First-principles data

Task: estimate the PBEsol result for orthorhombic InCl (indium(I) chloride) in Cmcm, #63.
Answer: calculated largest eigenvalue gap in the neighborhood of the Fermi level 0.639 eV and calculated energy of the lowest unoccupied state relative to the highest occupied state 0.639 eV

Experiment gives SrSi2 (P4332) a band gap of 0.04 eV (SrSi2 type, thermal gap from carrier density at 180-300 K, Hall carrier density).
Q: What does r²SCAN0 give for SrSi2 in P4332 (remark: doubtful: the step to a band edge, which was taken from another method's bands, may not hold here)?
A: The calculated largest eigenvalue gap in the neighborhood of the Fermi level is 1.293 eV and the calculated energy of the lowest unoccupied state relative to the highest occupied state is 1.293 eV.

When undoped HfO2 (amorphous) is measured, the band gap is 5.7 eV (electron energy loss spectroscopy).
Task: estimate the HSE06@PBE result for a neutral oxygen-site vacancy in t-hafnia (biaxially strained by +3% in the (001) plane, cell of 24 atoms).
Answer: calculated largest eigenvalue gap in the neighborhood of the Fermi level 3.389 eV and calculated energy of the lowest unoccupied state relative to the highest occupied state 2.142 eV

Q: What does r2SCAN give for rhombohedral Mg2TiGeO6 in R3, #146?
A: The calculated largest eigenvalue gap in the neighborhood of the Fermi level is 3.746 eV and the calculated energy of the lowest unoccupied state relative to the highest occupied state is 3.746 eV.

In experiments on Li3TaO4 (alloy, Fm-3m), the band gap is 4.65 eV.
Task: estimate the PBEsol result for orthorhombic Li3TaO4 (lithium orthotantalate) in Pmn21, #31.
Answer: calculated largest eigenvalue gap in the neighborhood of the Fermi level 5.240 eV and calculated energy of the lowest unoccupied state relative to the highest occupied state 5.240 eV

Task: estimate the PBE0 result for triclinic TeSe5 in P1, #1 (remark: doubtful).
Answer: calculated largest eigenvalue gap in the neighborhood of the Fermi level 2.119 eV and calculated energy of the lowest unoccupied state relative to the highest occupied state 2.119 eV

In the lab, undoped Ba2ZrTiO6 (alloy, Pm-3m) shows a band gap of 3.3 eV (diffuse reflectance).
Q: What does HSEsol give for substitutional strontium on the barium site in tetragonal Ba2ZrTiO6 in P4mm, #99 (site fraction 1/6)?
A: The calculated largest eigenvalue gap in the neighborhood of the Fermi level is 4.015 eV and the calculated energy of the lowest unoccupied state relative to the highest occupied state is 4.015 eV.

Task: estimate the HSE06@PBE result for Se substituting for Br in CaCl2-type CaBr2 in Pnnm (1 in 16).
Answer: calculated largest eigenvalue gap in the neighborhood of the Fermi level 3.338 eV, calculated energy of the lowest unoccupied state relative to the highest occupied state 1.976 eV, net spin magnetic moment per cell 1 μB and largest single-site spin moment (m_max) 0.350 μB

Q: What does HSE06 give for a neutral oxygen interstitial in monoclinic Mn5O8 in C2/m, #12 (supercell size: 26 atoms) (remark: doubtful: this method may have relaxed the cell to another structure than the given one)?
A: The calculated largest eigenvalue gap in the neighborhood of the Fermi level is 0.986 eV, the calculated energy of the lowest unoccupied state relative to the highest occupied state is 0.986 eV, the net spin magnetic moment per cell is 2 μB and the largest single-site spin moment (m_max) is 3.969 μB.

Task: estimate the B3LYP result for tetragonal Cs2SnBrClI4 in I4mm, #107.
Answer: calculated largest eigenvalue gap in the neighborhood of the Fermi level 2.228 eV and calculated energy of the lowest unoccupied state relative to the highest occupied state 1.643 eV

Q: What does HSE06@PBE give for substitutional nitrogen on the oxygen site in magnesite (magnesium carbonate) in R-3c, #167 (site fraction 1/18)?
A: The calculated largest eigenvalue gap in the neighborhood of the Fermi level is 3.194 eV, the calculated energy of the lowest unoccupied state relative to the highest occupied state is 3.097 eV, the net spin magnetic moment per cell is 1 μB and the largest single-site spin moment (m_max) is 0.288 μB.

Q: What does PBE0 give for substitutional bismuth on the scandium site in trigonal ScGe2SbTe5 in P3m1, #156 (site fraction 1/4)?
A: The calculated largest eigenvalue gap in the neighborhood of the Fermi level is 1.437 eV and the calculated energy of the lowest unoccupied state relative to the highest occupied state is 1.437 eV.

As measured, ZnGeP2 (I-42d) has a band gap of 2.2 eV (chalcopyrite, 0 K, direct).
Task: estimate the PBEsol result for chalcopyrite zinc germanium phosphide in I-42d, #122.
Answer: calculated largest eigenvalue gap in the neighborhood of the Fermi level 1.113 eV and calculated energy of the lowest unoccupied state relative to the highest occupied state 1.113 eV

Task: estimate the mBJ result for skutterudite iridium triantimonide.
Answer: calculated largest eigenvalue gap in the neighborhood of the Fermi level 0.347 eV and calculated energy of the lowest unoccupied state relative to the highest occupied state 0.347 eV

Q: What does PBE give for RbKAl2F8 in Cmmm?
A: The calculated largest eigenvalue gap in the neighborhood of the Fermi level is 7.228 eV and the calculated energy of the lowest unoccupied state relative to the highest occupied state is 7.228 eV.

Experiment gives undoped ZrTiO4 (alloy, Pbcn) a band gap of 3.65 eV (diffuse reflectance at room temperature).
Q: What does PBE0 give for a neutral oxygen-site vacancy (site 3 of 4) in monoclinic ZrTiO4 (zirconium titanate) in Pc, #7 (supercell size: 24 atoms)?
A: The calculated largest eigenvalue gap in the neighborhood of the Fermi level is 2.816 eV and the calculated energy of the lowest unoccupied state relative to the highest occupied state is 2.148 eV.